DFT results

SevenNet-0 (machine-learned potential) run on KZnBi (#129) (remark: without LO-TO splitting) finished: highest phonon wavenumber at q = 0 (without LO–TO splitting) = 140 1/cm
DFT-PBE run on In2GaAsSb2 (#156), P = 1.5 GPa (remark: without LO-TO splitting) finished: highest phonon wavenumber at q = 0 (without LO–TO splitting) = 210 1/cm
MACE-MPA-0 (machine-learned potential) run on Cu2MgHfSe4 (#164) (remark: without LO-TO splitting) finished: highest phonon wavenumber at q = 0 (without LO–TO splitting) = 316 1/cm
SevenNet-0 (machine-learned potential) run on InGa5P4 (#160) (remark: without LO-TO splitting) finished: highest phonon wavenumber at q = 0 (without LO–TO splitting) = 328 1/cm
DFT (r2SCAN) run on IrPt (R-3m), +1.5% biaxial strain in the (10-10) plane (remark: without LO-TO splitting) finished: highest phonon wavenumber at q = 0 (without LO–TO splitting) = 184 1/cm
DFT-PBEsol run on cubic perovskite SrTiO3, +1% [110] uniaxial strain (remark: without LO-TO splitting) finished: highest phonon wavenumber at q = 0 (without LO–TO splitting) = 534 1/cm [experiment: unstrained SrTiO3 (cubic perovskite, Pm-3m): highest zone-centre phonon = 546 cm⁻¹ (earlier experimental reports)]
DFT (r2SCAN) run on WS3 (#221), +4.5% biaxial strain parallel to (001) (remark: without LO-TO splitting) finished: highest phonon wavenumber at q = 0 (without LO–TO splitting) = 361 1/cm
PET-OMat-S (machine-learned potential) run on Ti2NBr (P-6m2), -2% biaxial strain in the (0001) plane (remark: without LO-TO splitting) finished: highest phonon wavenumber at q = 0 (without LO–TO splitting) = 463 1/cm
DFT-PBE run on PdTe2 (#164) (remark: without LO-TO splitting) finished: highest phonon wavenumber at q = 0 (without LO–TO splitting) = 174 1/cm
DFT-PBE run on MgCl2 (#136) (remark: without LO-TO splitting) finished: highest phonon wavenumber at q = 0 (without LO–TO splitting) = 308 1/cm
PET-OMat-S (machine-learned potential) run on cubic Ag2O (#224) (remark: without LO-TO splitting) finished: highest phonon wavenumber at q = 0 (without LO–TO splitting) = 515 1/cm [experiment: highest zone-centre phonon = 540 cm⁻¹ (powder, 300 K, far-infrared absorption)]
DFT (r2SCAN) run on Pd2Si (#225), +1.5% biaxial strain parallel to (001) (remark: without LO-TO splitting) finished: highest phonon wavenumber at q = 0 (without LO–TO splitting) = 314 1/cm
DFT (LDA) run on Hg2Zn5S6Te (R3m) (remark: without LO-TO splitting) finished: highest phonon wavenumber at q = 0 (without LO–TO splitting) = 356 1/cm
DFT-PBE run on SnF2 (#92), +1% biaxial strain parallel to (110) (remark: without LO-TO splitting) finished: highest phonon wavenumber at q = 0 (without LO–TO splitting) = 417 1/cm
DFT-PBE run on VCoSi (#216) (remark: without LO-TO splitting) finished: highest phonon wavenumber at q = 0 (without LO–TO splitting) = 359 1/cm
MACE-MPA-0 (machine-learned potential) run on Co4PtGe (#187) (remark: without LO-TO splitting) finished: highest phonon wavenumber at q = 0 (without LO–TO splitting) = 259 1/cm
DFT (LDA) run on ZrSi5N8 (#82), cell parameters taken from GeSi5N8 (remark: without LO-TO splitting) finished: highest phonon wavenumber at q = 0 (without LO–TO splitting) = 1058 1/cm
DFT-PBE run on ZrSnSe4, two-dimensional (2D) nanosheet, in-plane ε_xx = ε_yy = +6% (remark: without LO-TO splitting) finished: highest phonon wavenumber at q = 0 (without LO–TO splitting) = 214 1/cm
DFT-PBEsol run on SD-Li2PNO2, +2% biaxial strain parallel to (010) (remark: without LO-TO splitting) finished: highest phonon wavenumber at q = 0 (without LO–TO splitting) = 1069 1/cm
PET-OMAD-S (machine-learned potential) run on alpha-cristobalite-like CO2 (remark: without LO-TO splitting) finished: highest phonon wavenumber at q = 0 (without LO–TO splitting) = 1237 1/cm [experiment: CO2 (alpha-CO2 (cubic), Pa-3): highest zone-centre phonon = 2344 cm⁻¹ (film, 65 K, infrared transmission spectroscopy)]
PET-OMat-S (machine-learned potential) run on YSc2In3N6 (#5) (remark: without LO-TO splitting) finished: highest phonon wavenumber at q = 0 (without LO–TO splitting) = 573 1/cm
PET-OMat-S (machine-learned potential) run on wurtzite CdTe, +1% biaxial strain parallel to (0001) (remark: without LO-TO splitting) finished: highest phonon wavenumber at q = 0 (without LO–TO splitting) = 133 1/cm [experiment: unstrained CdTe (F-43m): highest zone-centre phonon = 141 cm⁻¹ (Raman scattering)]
PET-OMat-S (machine-learned potential) run on Ti2IrRuSi4 (#6) (remark: without LO-TO splitting) finished: highest phonon wavenumber at q = 0 (without LO–TO splitting) = 463 1/cm
PET-OMAD-S+D3(BJ) (machine-learned potential) run on wurtzite InSb (remark: without LO-TO splitting) finished: highest phonon wavenumber at q = 0 (without LO–TO splitting) = 182 1/cm [experiment: InSb (F-43m): highest zone-centre phonon = 179.5 cm⁻¹ (300 K, THz-TDS and far-FTIR reflectivity)]
EDIP (force field) run on 3C-SiC (F-43m), -1.2% uniaxial strain along [001] (remark: without LO-TO splitting) finished: highest phonon wavenumber at q = 0 (without LO–TO splitting) = 1109 1/cm [experiment: unstrained SiC (3C (zinc blende), F-43m): highest zone-centre phonon = 797.5 cm⁻¹ (292 K, FTIR reflectance)]
PET-OMAD-S+D3(BJ) (machine-learned potential) run on Al2PSb (#156), -0.5% [11-20] uniaxial strain (remark: without LO-TO splitting) finished: highest phonon wavenumber at q = 0 (without LO–TO splitting) = 416 1/cm
rev-vdW-DF2 run on zinc-blende InP (#216), -1% biaxial strain parallel to (001) (remark: without LO-TO splitting) finished: highest phonon wavenumber at q = 0 (without LO–TO splitting) = 294 1/cm [experiment: unstrained InP (zinc blende, F-43m): highest zone-centre phonon = 302 cm⁻¹ (confocal micro-Raman)]
PET-OMat-S (machine-learned potential) run on MoWN2 (#25) (remark: without LO-TO splitting) finished: highest phonon wavenumber at q = 0 (without LO–TO splitting) = 587 1/cm
DFT-PBE run on AlBNP (#156), +1% biaxial strain parallel to (0001) (remark: without LO-TO splitting) finished: highest phonon wavenumber at q = 0 (without LO–TO splitting) = 821 1/cm
SevenNet-0 (machine-learned potential) run on Ba2TlReO6 (#225) (remark: without LO-TO splitting) finished: highest phonon wavenumber at q = 0 (without LO–TO splitting) = 722 1/cm
DFT (r2SCAN) run on YScGaN3 (P3m1) (remark: without LO-TO splitting) finished: highest phonon wavenumber at q = 0 (without LO–TO splitting) = 642 1/cm
PET-OMat-S (machine-learned potential) run on ZrTiN (#31) (remark: without LO-TO splitting) finished: highest phonon wavenumber at q = 0 (without LO–TO splitting) = 537 1/cm